1. NiV$_{2}$O$_{6}$ (space group #14): DFT-r2SCAN atomic volume 9.8 Å³/atom [lab value: NiV2O6 (P-1): volume = 10.88 Å³/atom (diffraction)]
2. NiFeF$_{6}$ (space group #123): r2SCAN+U E$_{f}$ -2.18 eV atom⁻¹
3. O3-NaScO$_{2}$: DFT-HSE06 calculated min. direct gap 6.54 eV
4. InSeBr (space group #160): r2SCAN+rVV10 crystallographic density D$_{x}$ 5.34 g/cm³, decomposition energy ΔE$_{d}$ (compound minus competing phases) 20 meV/atom, cohesive energy 3.10 eV atom⁻¹ [lab value: InSeBr (CdCl2 type, R-3m): density = 5.11 g/cm³ (experimental density, not X-ray)]
5. NaBF4 (space group I-4): DFT-r2SCAN atomic volume 21.8 Å³/atom [lab value: NaBF4 (Cmcm): volume = 12.11 Å³/atom (diffraction)]
6. clinopyroxene NaCrGe$_{2}$O$_{6}$: r2SCAN+rVV10 crystallographic density D$_{x}$ 4.67 g/cm³, decomposition energy ΔE$_{d}$ (compound minus competing phases) -1 meV/atom, cohesive energy 5.09 eV atom⁻¹
7. TlBaO2I (space group Cmcm): DFT-HSE06 calculated E$_{g}$ 2.43 eV
8. ZnBe2MoN4 (space group Pmn21): r2SCAN+rVV10 crystallographic density D$_{x}$ 4.98 g/cm³, cohesive energy 5.07 eV atom⁻¹
9. ZrReMn (space group #74): DFT-r2SCAN largest local moment 2.83 μ_B, magnetization 0.00 T, spin polarization ratio at the Fermi energy (absolute value) 0.0 %, energy change from FM to the most stable non-FM ordering -26 meV per magnetic atom
10. Ba$_{3}$HgHf$_{4}$O$_{12}$ (space group #139): DFT-HSE06 calculated min. direct gap 3.66 eV, crystallographic density D$_{x}$ 8.92 g/cm³, decomposition energy ΔE$_{d}$ (compound minus competing phases) 60 meV/atom
11. KMn$_{2}$P$_{2}$ (space group #62): DFT-r2SCAN net magnetic moment μ 0.00 μB per atom
12. Mg2GeO4 (space group Fd-3m): DFT-r2SCAN crystallographic density D$_{x}$ 4.39 g/cm³, decomposition energy ΔE$_{d}$ (compound minus competing phases) -18 meV/atom, cohesive energy 5.23 eV atom⁻¹ [lab value: density = 4.389 g/cm³ (spinel, single crystal, 298 K)]
13. Ag2S4O13 (space group C2): DFT-HSE06 calculated E$_{g}$ 4.90 eV
14. Ni$_{3}$IrTa$_{2}$Te$_{4}$ (space group #11): r2SCAN+rVV10 atomic volume 20.4 Å³/atom
15. CuVSe$_{3}$ (space group #62): r2SCAN+D4 (remark: the magnetic order is undecided) largest local moment 0.31 μ_B, magnetization 0.00 T, spin polarization ratio at the Fermi energy (absolute value) 0.0 %, energy change from FM to the most stable non-FM ordering -1 meV per magnetic atom
16. MnPdBi (space group #216): DFT-r2SCAN crystallographic density D$_{x}$ 9.52 g/cm³, decomposition energy ΔE$_{d}$ (compound minus competing phases) 71 meV/atom, cohesive energy 3.50 eV atom⁻¹, density of states at the Fermi level 0.29 per eV per atom
17. NaFe2F6 (space group C2): r2SCAN+U atomic volume 12.0 Å³/atom
18. SrZrF$_{6}$ (space group #67): DFT-r2SCAN crystallographic density D$_{x}$ 4.41 g/cm³, decomposition energy ΔE$_{d}$ (compound minus competing phases) -9 meV/atom, cohesive energy 5.76 eV atom⁻¹
19. CsNaMn$_{2}$P$_{2}$ (space group #99): r2SCAN+rVV10 calculated min. direct gap 0.66 eV
20. cristobalite-type BPO$_{4}$: DFT-r2SCAN E$_{f}$ -2.48 eV atom⁻¹
21. Rb$_{2}$HfBr$_{6}$ (space group #164): r2SCAN+rVV10 crystallographic density D$_{x}$ 4.70 g/cm³, decomposition energy ΔE$_{d}$ (compound minus competing phases) 17 meV/atom, cohesive energy 3.76 eV atom⁻¹
22. HfI2Br2 (space group P2/c): DFT-HSE06 calculated min. direct gap 3.35 eV
23. CsBaBi (space group P4/nmm): r2SCAN+rVV10 net magnetic moment μ 0.00 μB per atom
24. orthorhombic ZnGeN$_{2}$ (space group #33): DFT-HSE06 calculated E$_{g}$ 3.28 eV [lab value: band gap = 3.2 eV (powder, diffuse reflectance at room temperature)]
25. Li$_{2}$Hg$_{3}$ZnO$_{4}$ (space group #25): DFT-r2SCAN atomic volume 16.6 Å³/atom
26. MgBeP$_{2}$O$_{7}$ (space group #1): DFT-HSE06 atomic volume 12.7 Å³/atom
27. RbPr2CuSe4 (space group Cmcm): DFT-PBE atomic volume 29.2 Å³/atom
28. W2RuB2 (space group Immm): DFT-r2SCAN largest local moment 0.23 μ_B, magnetization 0.00 T, spin polarization ratio at the Fermi energy (absolute value) 0.0 %, energy change from FM to the most stable non-FM ordering -3 meV per magnetic atom
29. BeGaAlTe$_{4}$ (space group #82): r2SCAN+rVV10 atomic volume 28.5 Å³/atom
30. Mn$_{2}$Rh (space group #139): DFT-r2SCAN crystallographic density D$_{x}$ 8.30 g/cm³, decomposition energy ΔE$_{d}$ (compound minus competing phases) 22 meV/atom, cohesive energy 4.33 eV atom⁻¹, density of states at the Fermi level 0.35 per eV per atom
31. TlCo$_{2}$SbO$_{6}$ (space group #12): r2SCAN+rVV10 crystallographic density D$_{x}$ 6.20 g/cm³, decomposition energy ΔE$_{d}$ (compound minus competing phases) 55 meV/atom, cohesive energy 4.57 eV atom⁻¹
32. Li2FeO3 (space group C2/m), double counting: following, kelvin: 600: PBEsol+DMFT at 600 K with no U on the anions, paramagnetic DMFT bandgap E$_{g}$ in the PM phase 0.7 eV, largest persistent on-site moment along one axis in the paramagnetic DMFT solution 3.6 μ_B, max. local √⟨m_z²⟩ (DMFT) 3.79 μ_B